We ran PET-MAD-S 1.6+D3(BJ) (machine-learned potential) on trigonal TiHf$_2$S$_4$Se$_2$ [P3m1] and found that its C$_{44}$ is 11.21 GPa and its isotropic Poisson ratio (VRH) is 0.222.
We ran CHGNet 0.3.0 (machine-learned potential) on tetragonal Co$_4$TiSi$_3$ [I4/mmm] (under an applied pressure of 9 GPa) and found that its atomic volume is 11 Å³ per atom.
When Mg2AgO6Cl [R3] is calculated with PBEsol+D3(BJ), the theoretical E$_g$ is 0.0 eV.
We ran SevenNet-l3i5 (machine-learned potential) on Ca2Sn4Se3S3 [P2/m] and found that its incompressibility is 49 GPa.
We ran r²SCAN+D3(BJ)-ATM on C16H11ClO [P1] and found that its reciprocal of the direction-averaged inverse hole effective mass is 2.724 m0.
We ran DFT-r2SCAN on orthorhombic TaLaN$_2$O [Fmmm] ([100] axis strained uniaxially by +3%) and found that its atomic volume is 13 Å³ per atom.
When triclinic C$_{14}$H$_6$Mn$_2$O$_6$ [P-1] (under an applied pressure of 6 GPa) is calculated with r²SCAN+rVV10, the atomic volume is 9 Å³ per atom. Measurements on C14H6Mn2O6 (P-1) at ambient pressure find a volume of 12.14 Å³/atom (150 K, diffraction).
When trigonal Mo$_2$Nb$_2$CN$_3$ [P3m1] ([0001] axis strained uniaxially by -2.4%) is calculated with DFT-PBEsol, the density of states N(E) averaged over approximately E$_F$ ± 0.2 eV is 0.442 states/eV per atom, the total energy per atom referenced to zero strain is 11.92 meV per atom and the axial stress under uniaxial loading (tensile positive) is -15.08 GPa.
We ran rVV10 on Nb2ReS4Se2 [P3m1] (remark: doubtful) and found that its magnetic moment per atom is 0.1 μB/atom.
When tetragonal Au$_5$Ru$_4$ [I4/mmm] is calculated with DFT (LDA), the theoretical E$_g$ is 0.0 eV.
When NbMoAlC [P-3m1] is calculated with DFT-HSE06 (remark: doubtful: it includes the strain energy of another functional's geometry), the ΔH$_f$ is -0.4 eV atom⁻¹.
We ran PET-MAD-S 1.6 (machine-learned potential) on tetragonal Ir$_2$MoCd [P4/mmm] and found that its C$_{44}$ is 116.7 GPa, its isotropic Poisson ratio (VRH) is 0.288, its aggregate compressional wave velocity V$_P$ is 4.557 km/s, its transverse wave speed c$_T$ in a polycrystalline solid is 2.485 km/s and its θ$_D$^el is 330.0 K.
When monoclinic Al$_2$In$_3$As$_2$Sb$_3$ [Cm] (biaxially strained by +1% in the (001) plane) is calculated with DFT-HSE06, the theoretical E$_g$ is 0.8 eV.
When triclinic C$_2$H$_{18}$CdN$_2$O$_{12}$S$_2$ [P-1] is calculated with rVV10, the longest center-to-vertex distance in the Cd coordination polyhedron is 2.322 Å.
When tetragonal MoRuS$_4$Cl [P4/nmm] is calculated with r²SCAN+rVV10, the density of states N(E) averaged over approximately E$_F$ ± 0.4 eV is 0.610 states/eV per atom.
When rhombohedral GaIn$_3$P$_4$ [R-3m] (under an applied pressure of 1.5 GPa) is calculated with DFT-PBEsol, the atomic volume is 19 Å³ per atom.
When rhombohedral Co$_7$Mn$_6$ [R-3m] is calculated with MEAM (force field), the incompressibility is 169 GPa.
When tetragonal ZnAu$_6$Ti [P4/mmm] is calculated with DFT-PBEsol, the density of states N(E) averaged over approximately E$_F$ ± 0.2 eV is 0.892 states/eV per atom and the maximum site-projected spin moment is 0.000 μ_B.
We ran ωB97X on rhombohedral InLiO$_2$ [R-3m] and found that its theoretical E$_g$ is 7.9 eV. Experiment gives InLiO2 (I41/amd) an optical gap of 4.0 eV (from a Tauc plot, at an unstated temperature, by diffuse reflectance, on a powder).
We ran PET-OMat-S (machine-learned potential) on tetragonal SnCdNaKS$_4$ [I-4] (ordered I-4 structure with 33% unlike-atom pairs) and found that its ΔH$_f$ is -0.7 eV atom⁻¹.
When monoclinic GaIn$_2$RbI$_4$ [P2/m] is calculated with DFT-PBEsol, the incompressibility is 17 GPa.
When hexagonal W$_3$Se$_4$ [P6$_3$/m] is calculated with DFT-PBEsol, the Hill shear modulus is 45.91 GPa, the isotropic Young's modulus in the Voigt–Reuss–Hill (VRH) scheme is 115.1 GPa, the C$_{11}$ is 107.2 GPa, the C$_{12}$ is 49.13 GPa, the C$_{13}$ is 55.44 GPa and the C$_{33}$ is 193.0 GPa.
We ran PET-OMat-S (machine-learned potential) on orthorhombic Al$_4$Ni$_2$IrRu [Pmm2] (biaxially strained by +0.75% in the (001) plane) and found that its total energy per atom referenced to zero strain is 1.534 meV per atom and its mean in-plane stress σ$_∥$ (positive = tensile) is 2.507 GPa.
We ran SevenNet-l3i5 (machine-learned potential) on tetragonal Mo$_4$Cr$_7$NbV$_2$Ta$_2$ [I-42m] and found that its C$_{44}$ is 41.43 GPa, its isotropic Poisson ratio (VRH) is 0.415, its aggregate compressional wave velocity V$_P$ is 5.561 km/s, its transverse wave speed c$_T$ in a polycrystalline solid is 2.124 km/s and its θ$_D$^el is 295.5 K.
When chalcopyrite CuGaTe2 [I-42d] (+1.5% uniaxial strain along [100]) is calculated with TASK, the reciprocal of the direction-averaged inverse hole effective mass is 0.224 m0. Measurements on CuGaTe2 (I-42d) find a hole mass of 0.65 m_e (powder, doped, 300 K, density-of-states mass from measured Seebeck and Hall data).
When orthorhombic Ir$_{10}$TiTa [Pmmm] (biaxially strained by -2% in the (001) plane) is calculated with DFT-PBEsol, the density of states N(E) averaged over approximately E$_F$ ± 0.4 eV is 0.733 states/eV per atom, the total energy per atom referenced to zero strain is 23.67 meV per atom and the mean in-plane stress σ$_∥$ (positive = tensile) is -13.37 GPa.
When trigonal VRe$_2$S$_4$Se$_2$ [P3m1] is calculated with r²SCAN+D3(BJ) (remark: doubtful: it includes the strain energy of another functional's geometry), the ΔH$_f$ is -0.5 eV atom⁻¹.
We ran DFT-HSE06 on trigonal MoLi$_2$F$_6$ [P312] (biaxially strained by -1% in the (0001) plane) and found that its magnetic moment per atom is 0.2 μB/atom.
We ran DFT-r2SCAN on Sc2MnTeO8 [Cmmm] (spins alternating (001) planes) and found that its strong-absorption onset (α = 10 μm⁻¹) is 2.850 eV, its optical reflectance for 589 nm light is 19.41 %, its refractive index at 589 nm is 2.571, its k (589 nm) is 0.089, its refractive index at 193 nm is 2.149 and its k (193 nm) is 1.172.
When orthorhombic CuNiLa$_2$ [Amm2] (sheared by +2.25% between the [100] and [001] axes) is calculated with PET-OMat-S (machine-learned potential), the total energy per atom referenced to zero strain is 0.629 meV per atom and the τ is 0.378 GPa.
We ran r²SCAN+rVV10 on trigonal ZrHf$_4$S$_8$Te$_2$ [P3m1] and found that its ΔH$_f$ is -1.7 eV atom⁻¹.
We ran PBEsol+U+SOC on cubic FeCaSrGeO$_6$ [F-43m] and found that its magnetic moment per atom is 0.5 μB/atom.